First-principles data

* cubic Laves phase HfV2: r2SCAN spin moment at the V site 1.08 Bohr magnetons
* full-Heusler Ru2VGe: HSE06+D3 spin moment at the V site 1.06 Bohr magnetons
* V5Ge3 (I4/mcm, #140): PBE+D3 spin moment at the V site 0.00 Bohr magnetons
* D022 vanadium trialuminide (I4/mmm, #139): revPBE+D3 spin moment at the V site 0.00 Bohr magnetons
* hexavanadium tridecaoxide (C2/m, #12): PBE+D3 spin moment at the V site 0.72 Bohr magnetons, spin moment at the O site 0.11 Bohr magnetons
* C40 VSi2 (P6422): r2SCAN spin moment at the V site 0.00 Bohr magnetons
* Sr2(VO)3(SeO3)5 (Pnma, #62): SCAN spin moment at the V site 0.70 Bohr magnetons
* lacunar spinel GaV4Se8 (F-43m): r2SCAN0 spin moment at the V site 1.84 Bohr magnetons
* Magnéli phase tetravanadium heptoxide: optB88-vdW spin moment at the V site 1.25 Bohr magnetons
* A15 V3Ge (Pm-3n, #223): optB86b-vdW spin moment at the V site 0.00 Bohr magnetons
* rock-salt VO (Fm-3m): revTPSS spin moment at the V site 1.75 Bohr magnetons
* MoPt2-type VPt2: r2SCANh spin moment at the V site 1.45 Bohr magnetons
* vanadium(III) oxide chloride (Pmmn, #59): vdW-DF-cx spin moment at the V site 1.15 Bohr magnetons [lab value: ordered moment 1.48 μB (orthorhombic, for V, 4 K)]
* D8m pentavanadium trisilicide: rev-vdW-DF2 spin moment at the V site 0.00 Bohr magnetons
* Magnéli phase V5O9 (P-1): r2SCANh spin moment at the V site 1.45 Bohr magnetons
* VCo3 (P63/mmc): LAK spin moment at the V site 1.73 Bohr magnetons, spin moment at the Co site 1.88 Bohr magnetons
* Rh2VSn (I4/mmm, #139): OFR2 spin moment at the V site 1.26 Bohr magnetons
* VAu2 (Cmcm): r2SCAN+D4 spin moment at the V site 2.19 Bohr magnetons
* D022 VPt3: HSE06 spin moment at the V site 1.84 Bohr magnetons, spin moment at the Pt site 0.28 Bohr magnetons [lab value: VPt3 (phase not stated): ordered moment 1 μB (for V, 1.7 K, atomically ordered)]
* 1T-vanadium(IV) selenide: vdW-DF2 spin moment at the V site 1.17 Bohr magnetons
* A15 V3Sn (Pm-3n): HSE06+D3 spin moment at the V site 1.84 Bohr magnetons
* alpha-VIr: B3LYP spin moment at the V site 0.74 Bohr magnetons
* NaV2O4 (C2/c, #15): vdW-DF2 spin moment at the V site 1.16 Bohr magnetons
* vanadyl molybdate (P4/n, #85): r2SCAN spin moment at the V site 0.61 Bohr magnetons [lab value: ordered moment 0.41 μB (for V, 2 K, neutron powder diffraction)]
* KV4O10 (Cmcm, #63): BEEF-vdW spin moment at the V site 0.20 Bohr magnetons
* L21 Ru2VSi: PBE spin moment at the V site 0.81 Bohr magnetons
* V (Im-3m): r2SCAN0 spin moment at the V site 0.89 Bohr magnetons
* corundum-type V2O3 (R-3c): PBE+U spin moment at the V site 1.47 Bohr magnetons [lab value: ordered moment 1.2 μB (for V)]
* rock-salt VN (Fm-3m): HSEsol spin moment at the V site 1.29 Bohr magnetons
* vanadium trichloride (R-3, #148): RPBE (remark: it relaxed far from the starting structure) spin moment at the V site 1.80 Bohr magnetons
* layered LiVO2 (R-3m, #166): PBE0 spin moment at the V site 1.49 Bohr magnetons
* CdI2-type vanadium dichloride: B3LYP (remark: it relaxed far from the starting structure) spin moment at the V site 2.52 Bohr magnetons